{"formula": "orthorhombic C2 Eu1 O6 Sr1", "sg": "Pmm2", "xc": "r2SCAN", "formation energy [eV per atom]": -2.34}
{"formula": "ScHfCoAs2", "sg": "R3m", "xc": "r2SCAN", "V/N [Å³/atom]": 18.1}
{"formula": "tetragonal Co9 P1", "sg": "P4/m", "xc": "r2SCAN", "net magnetization [μB per atom]": 1.61}
{"formula": "tetragonal Cs1 Mn4 Sb3", "sg": "P4/mmm", "xc": "r2SCAN+rVV10", "largest atomic magnetic moment [Bohr magnetons]": 4.17, "Js [T]": 0.00, "energetic preference for ferromagnetism over the lowest-lying alternative ordering [meV per magnetic atom]": -292}
{"formula": "trigonal Hg2 Mo1 P2 S2", "sg": "P3m1", "xc": "r2SCAN+rVV10", "V/N [Å³/atom]": 21.1}
{"formula": "cubic Cs2 Cu1 F6 Tl1", "sg": "Fm-3m", "xc": "HSE06+D3", "calculated energy band gap [eV]": 2.04}
{"formula": "trigonal Cr3 Sb3 Te1 Zn1", "sg": "P3m1", "xc": "r2SCAN", "net magnetization [μB per atom]": 0.00}
{"formula": "tetragonal Fe2 O6 W1", "sg": "I4_1/amd", "xc": "PBE", "largest atomic magnetic moment [Bohr magnetons]": 3.15, "Js [T]": 0.00, "energetic preference for ferromagnetism over the lowest-lying alternative ordering [meV per magnetic atom]": -604}
{"formula": "m-Li2ZrO3", "xc": "r2SCANh", "calculated Eg (direct) [eV]": 5.39, "ρ [g cm⁻³]": 4.22, "signed distance to the hull of all other phases (positive above) [meV per atom]": -16, "lab value": "smallest direct gap 5.5 eV (powder, UV-vis diffuse reflectance), density 4.15 g/cm³"}
{"formula": "tetragonal Ca2 N1 Sb1 Sr1", "sg": "P4/mmm", "xc": "r2SCAN", "ρ [g cm⁻³]": 4.11, "signed distance to the hull of all other phases (positive above) [meV per atom]": 21, "atomization energy per atom [eV per atom]": 3.88}
{"formula": "rocksalt ZrS", "sg": "Fm-3m", "case": "compare: structure", "xc": "BEEF-vdW against the same structure", "energy above the lower-energy structure in the trial report (BEEF-vdW) [meV per atom]": 285}
{"formula": "monoclinic Au1 Cu1 O4 Tl1", "sg": "C2/c", "xc": "r2SCAN", "transport spin polarization for the optimal current direction [%]": 0.0, "largest altermagnetic band splitting [eV]": 0.00, "avg. altermagnetic splitting ΔE_avg [eV]": 0.000, "energy gain of the most stable altermagnetic configuration over the lowest non-altermagnetic one [meV per magnetic atom]": -3.2}
{"formula": "tetragonal Ag2 Se1", "sg": "I-4m2", "xc": "PBE", "ρ [g cm⁻³]": 3.57, "signed distance to the hull of all other phases (positive above) [meV per atom]": 78, "atomization energy per atom [eV per atom]": 2.57, "lab value": "Ag2 Se1 (P212121): density 8 g/cm³, cohesive energy 2.91 eV per atom (heats of formation)"}
{"formula": "KIrHg3", "sg": "Pm-3m", "xc": "r2SCAN", "net magnetization [μB per atom]": 0.00}
{"formula": "KZnP", "sg": "R-3m", "xc": "HSE06", "calculated energy band gap [eV]": 1.26}
{"formula": "orthorhombic Ca2 Mn1 Pd1 Si1", "sg": "Cmcm", "xc": "r2SCAN", "ρ [g cm⁻³]": 4.10, "signed distance to the hull of all other phases (positive above) [meV per atom]": 22, "atomization energy per atom [eV per atom]": 3.81, "DOS at EF [per eV per atom]": 0.23}
{"formula": "trigonal Be2 F8 Na1 Tl3", "sg": "P-3m1", "xc": "HSE06", "calculated energy band gap [eV]": 5.22}
{"formula": "rhombohedral B1 Cl1 O3 Si1", "sg": "R3", "xc": "optB86b-vdW", "net magnetization [μB per atom]": 0.00}
{"formula": "NiFe2WN4", "sg": "I-42m", "xc": "r2SCAN with spin-orbit coupling, self-consistent", "K (self-consistent r2SCAN+SOC) [MJ/m³]": -0.44, "self-consistent r2SCAN magnetic anisotropy energy per magnetic atom [meV]": -0.124}
{"formula": "hexagonal C1 O3 Ra1", "sg": "P6_3mc", "case": "substrate: Ti(0001)", "xc": "r2SCAN", "ε_misfit on Ti(0001) (best simple lattice match) [%]": 6.4, "misfit strain for the best symmetry-preserving match to Ti(0001) [%]": 6.4, "minimum coincidence cell area A_min on Ti(0001) (misfit ≤ 2%) [Å²]": 231}
{"formula": "monoclinic Bi1 O6 Os1 Sr2", "sg": "C2/m", "xc": "r2SCAN", "V/N [Å³/atom]": 14.4}
{"formula": "trigonal Co1 Ga2 Mn1", "sg": "P-3m1", "xc": "r2SCAN", "ρ [g cm⁻³]": 7.45, "atomization energy per atom [eV per atom]": 3.62, "DOS at EF [per eV per atom]": 0.297}
{"formula": "Th2N2Se", "sg": "P-3m1", "xc": "r2SCAN", "calculated Eg (direct) [eV]": 1.88}
{"formula": "orthorhombic B1 Co1 V1", "sg": "Cmcm", "xc": "r2SCAN", "ρ [g cm⁻³]": 6.91, "atomization energy per atom [eV per atom]": 5.73, "DOS at EF [per eV per atom]": 0.624}